DFT results

r2SCAN meta-GGA gives Al5P3As2 [I-4m2] (-0.75% biaxial strain in the (110) plane) (remark: without LO-TO splitting) a highest zone-center phonon frequency of 465 cm⁻¹. GGA-PBEsol gives Sr2SnTiO6 [I4/m] (-1% biaxial strain in the (100) plane) (remark: without LO-TO splitting) a highest zone-center phonon frequency of 802 cm⁻¹. PET-OMat-S (machine-learned potential) predicts that CdCu2O3 [P3m1] (remark: without LO-TO splitting) has a highest zone-center phonon frequency of 473 cm⁻¹. r2SCAN+SOC gives hafnium dioxide (HfO2) [#137] (remark: without LO-TO splitting) a highest zone-center phonon frequency of 677 cm⁻¹. In the lab, HfO2 (monoclinic, P21/c) shows a highest zone-centre phonon of 774 cm⁻¹ (highest Raman-active mode, Raman spectroscopy). PET-OMat-S (machine-learned potential) gives Zn3B2Ge3C2 [#187] (remark: without LO-TO splitting) a highest zone-center phonon frequency of 624 cm⁻¹. GGA-PBE predicts that Ga2PAs [#115] ([110], [001] shear strain component = +2.25%) (remark: without LO-TO splitting) has a highest zone-center phonon frequency of 348 cm⁻¹. PET-OMat-S (machine-learned potential) predicts that VNbN [#156] (remark: without LO-TO splitting) has a highest zone-center phonon frequency of 555 cm⁻¹. GGA-PBEsol predicts that TlPbCl2Br [#51] (remark: without LO-TO splitting) has a highest zone-center phonon frequency of 208 cm⁻¹. GGA-PBEsol gives a sheet of WTe2 (+2% biaxial strain in its plane) (remark: without LO-TO splitting) a highest zone-center phonon frequency of 244 cm⁻¹. GGA-PBE gives a sheet of PbFI (+1.5% in-plane biaxial strain) (remark: without LO-TO splitting) a highest zone-center phonon frequency of 310 cm⁻¹. r2SCAN meta-GGA gives a sheet of WSSe (remark: without LO-TO splitting) a highest zone-center phonon frequency of 419 cm⁻¹. GGA-PBE predicts that β-quartz germanium oxide (remark: without LO-TO splitting) has a highest zone-center phonon frequency of 974 cm⁻¹. In the lab, GeO2 (rutile-type, P42/mnm) shows a highest zone-centre phonon of 873 cm⁻¹ (300 K, micro-Raman spectroscopy).